Within PET-OMat-S (machine-learned potential), monoclinic Cr2AlAs (chromium aluminum arsenide) [P21] (biaxial ε_∥ = +3%, (100) plane) is found to have a cell volume per atom of 14.5 Å³/atom. Measurements on unstrained Cu3TeS3Cl (R3m) find a volume of 20.25 Å³/atom (diffraction). Cu3TeS3Cl [R3m] (+1% biaxial strain in the (0001) plane) was studied in PET-OMAD-S (machine-learned potential), where its cell volume per atom equals 19.6 Å³/atom. Within PBEsol, tetragonal Hf3Ge2 (hafnium germanide) [P4/mbm] is found to have a cell volume per atom of 18.3 Å³/atom. Within PBE, TaNbP2 [C2] (+1% biaxial strain in the (010) plane) is found to have a cell volume per atom of 16.1 Å³/atom. Within PET-OMAD-S (machine-learned potential), monoclinic GaInN2 (gallium indium nitride) [Cm] is found to have a cell volume per atom of 13.4 Å³/atom. orthorhombic ZrTi3Si8 (zirconium titanium silicide) [C222] was studied in SevenNet-l3i5 (machine-learned potential), where its cell volume per atom equals 14.8 Å³/atom. When unstrained CrTe (P63/mmc) is measured, the volume is 21.31 Å³/atom (diffraction). NiAs-type CrTe [P63/mmc] (-2.4% biaxial strain in the (11-20) plane) was studied in LDA, where its cell volume per atom equals 20.2 Å³/atom. trigonal magnesium silicon nitride [P3m1] (P = 12 GPa) was studied in PBEsol, where its cell volume per atom equals 10.2 Å³/atom. Within PET-OMat-S (machine-learned potential), YScAlN3 [Cm] is found to have a cell volume per atom of 11.8 Å³/atom. monoclinic HfMo2TiO8 (hafnium molybdenum titanium oxide) [P2/m] (under uniaxial strain of +1.5% in the [001] direction) was studied in PBEsol, where its cell volume per atom equals 11.4 Å³/atom. Within LDA, orthorhombic Ga8P3As5 [Amm2] is found to have a cell volume per atom of 21.2 Å³/atom. Within r2SCAN+rVV10, PbGe3O8 [Cmmm] is found to have a cell volume per atom of 10.3 Å³/atom. Measurements on unstrained PbHfO3 (Pbam) find a volume of 13.97 Å³/atom (diffraction). Within r2SCAN, orthorhombic lead hafnate [Amm2] (biaxial ε_∥ = -1.2%, (100) plane) is found to have a cell volume per atom of 14.0 Å³/atom. Within PET-OMat-S (machine-learned potential), rhombohedral YInAlGaO6 [R3] (biaxial ε_∥ = -0.5%, (0001) plane) is found to have a cell volume per atom of 11.0 Å³/atom. Within PET-OMAD-S+D3(BJ) (machine-learned potential), rhombohedral zinc tin nitride [R3m] (P = 10 GPa) is found to have a cell volume per atom of 12.4 Å³/atom. tetragonal Li-Ni-Ga compound LiNiGa4 [I4/mcm] was studied in PBE, where its cell volume per atom equals 15.6 Å³/atom. In experiments on unstrained LaTaO4 (P21/c), the volume is 13.59 Å³/atom (diffraction). Within PBEsol, monoclinic LaTaO4 [P21/c] (-0.75% uniaxial strain along [100]) is found to have a cell volume per atom of 13.4 Å³/atom. In experiments on SnTe (Fm-3m) at ambient pressure, the volume is 31.11 Å³/atom (diffraction). Within PET-OMat-S (machine-learned potential), rocksalt tin(II) telluride (P = 1.5 GPa) is found to have a cell volume per atom of 31.7 Å³/atom. Within PBE+D3(BJ), trigonal MgCdZnO3 (magnesium cadmium zinc oxide) [P3m1] (under uniaxial strain of -0.75% in the [1-100] direction) is found to have a cell volume per atom of 10.9 Å³/atom. AlIn3Sb2P2 [Cmm2] (at 3 GPa) was studied in PET-OMAD-S (machine-learned potential), where its cell volume per atom equals 26.9 Å³/atom. hexagonal MoVN2 (molybdenum vanadium nitride) [P-6m2] was studied in AM05, where its cell volume per atom equals 9.2 Å³/atom. trigonal V2CN [P-3m1] (under uniaxial strain of +2% in the [0001] direction) was studied in PBEsol, where its cell volume per atom equals 8.8 Å³/atom. rhombohedral Cu-Al compound Cu7Al [R-3m] was studied in EAM (force field), where its cell volume per atom equals 12.2 Å³/atom. BaCaF4 [P4/mmm] (+3% biaxial strain in the (001) plane) was studied in r2SCAN, where its cell volume per atom equals 17.1 Å³/atom. Within r2SCAN, tetragonal ScYAl2O6 (scandium yttrium aluminum oxide) [I-42m] is found to have a cell volume per atom of 9.7 Å³/atom. monoclinic HfSSe [P2/m] (biaxial ε_∥ = +3%, (100) plane) was studied in rev-vdW-DF2, where its cell volume per atom equals 24.7 Å³/atom. orthorhombic Pb2SbNbO6 [Pmm2] was studied in rev-vdW-DF2, where its cell volume per atom equals 16.3 Å³/atom. rhombohedral NaAuBr2 (sodium gold bromide) [R-3m] (P = 2 GPa) was studied in PBEsol, where its cell volume per atom equals 23.1 Å³/atom. monoclinic Si7C [Cm] was studied in GFN1-xTB (tight binding), where its cell volume per atom equals 19.0 Å³/atom. When BN (F-43m) is measured, the volume is 5.91 Å³/atom (diffraction). Within vdW-DF-cx, BN [Fm-3m] is found to have a cell volume per atom of 5.4 Å³/atom. Within LAK, NbAl [P-6m2] is found to have a cell volume per atom of 17.7 Å³/atom. Experimentally, Al2Au (Fm-3m) has a volume of 18.00 Å³/atom (diffraction). Within r2SCAN, purple plague (Al2Au) is found to have a cell volume per atom of 18.2 Å³/atom.